Computed values

compound	symmetry	system	theory	remark	result	lab value
tetragonal BaTiCuAs₂	No. 119	dilute Nb impurity	DFT-r2SCAN	it replaces Ti; with a chemical potential of -1.73 eV for the replaced atom	impurity solution energy relative to its pure element -0.55 eV	-
olivine-type Ca₂GeS₄	-	(100) surface, top layer Ca, then 2 S, from the bulk band edges	r2SCAN+rVV10	-	ionization potential 6.9 eV	-
V6MoMn	P4/mmm	(001) surface, ending in VMn over 2 V	DFT-r2SCAN	-	vacuum work function 3.5 eV	-
rhombohedral CuSbS₃	No. 148	W_Sb	r2SCAN+rVV10 with HSE06 band edges	-	unpaired-spin count for q = +1 0.00; unpaired-spin count for q = 0 1	-
rhombohedral Ba₃Lu₄O₉	No. 146	-	DFT-r2SCAN	-	calculated band gap E_g 4.0 eV	band gap = 5.64 eV (powder, diffuse reflectance)
tetragonal CeCr₄Al₈	No. 139	(101) surface, top layer a half-occupied layer of Al, then Al and Cr₂Al₂ and, on the other side, top layer a half-occupied layer of Al, then CeCr₂Al₂	DFT-r2SCAN	-	average surface formation energy 1.56 J/m²; average isotropic surface stress (positive = tensile) 0.3 N/m	-
orthorhombic lanthanum chromium triantimonide	No. 57	(100) surface, top layer 1.5 Sb (out of 2 Sb), then La and, on the other side, top layer 0.5 Sb (out of 2 Sb), then La	r2SCAN+rVV10	-	average surface formation energy 1.03 J/m²; average isotropic surface stress (positive = tensile) 0.3 N/m	-
monoclinic rhenium dioxide trifluoride	No. 14	(001) surface, top layer O, then O and F	r2SCAN+rVV10	-	direction-averaged surface stress (tensile positive) 0.0 N/m	-
MgZn2O3	Imm2	Al on Mg's site	r2SCAN with HSE06 band edges	-	charge-state transition level (1+/0) referenced to the VBM 3.14 eV; charge-state transition level (1+/0) under the CBM 0.06 eV	-
hexagonal ordered W₀.₅Mo₀.₅Se₂	No. 187	W_Mo, Δμ at the growth limit of lowest defect ΔH_f	r2SCAN+rVV10 with HSE06 band edges	-	defect formation energy at mid-gap 0.03 eV	-
BaMoO3	P4/mmm	neutral Ba vacancy, Ba-rich	r2SCAN+U	Another defect let the crystal relax to a form that is 19 meV per atom lower, so the crystal is unstable at 0 K, and these numbers are for the undistorted form	E_form 6.0 eV	-
Ca5MnO6	C2/m	(51-1) surface, ending in Ca5MnO6 over Ca5MnO6, from the bulk band edges	r2SCAN+U	-	EA 0.1 eV	-
rhombohedral CuTi₂S₄	-	(0001) surface, top layer a half-occupied layer of Ti, then Cu and 4 S	DFT-r2SCAN	-	vacuum work function 4.0 eV	-
cubic Y₁₂Ni₆Sn	No. 204	(100) surface, top layer Ni, then 4 Y and Y₄Ni₄Sn	DFT-r2SCAN	-	specific surface energy 1.2 J/m²	-
rutile germanium dioxide	No. 136	Sb_Ge-Hᵢ pair	DFT-HSE06	-	binding energy (Sb_Ge¹⁺ + Hᵢ¹⁺ ⇌ (Sb_Ge–Hᵢ)²⁺, energy cost of separating the pair) -0.51 eV	-
monoclinic TaOBr₂	No. 12	-	r2SCAN+rVV10	-	energy cost of exfoliation per unit area (ΔE_exf) 15.1 meV/Å²; energy cost per atom of exfoliating a layer 50 meV atom⁻¹; ionisation energy I of the free-standing layer 5.68 eV	-